Crystal  Space group  measured  Functional  Atomic volume [A^3/atom]
B1 Ti1  No. 63  B1 Ti1 (Pnma): volume = 10.67 Å³/atom (diffraction)  r2SCAN  10.6
Al15 Cu1 Mg8 O32  No. 166  -  r2SCAN  9.5
Ba2Mg6Ge3  P-62m  -  r2SCAN  26.3
Ir1 Li17 O36 Ta18  No. 164  -  r2SCAN  9.7
In1 S1  No. 194  In1 S1 (Pnnm): volume = 23.29 Å³/atom (diffraction)  optB86b-vdW  26.6
Er1 La7 Nb24 O72  No. 1  -  r2SCAN  13.9
Ag3 Al2 Ba1  No. 63  -  r2SCAN  22.4
CaZnSnS4  Fdd2  -  r2SCAN  23.3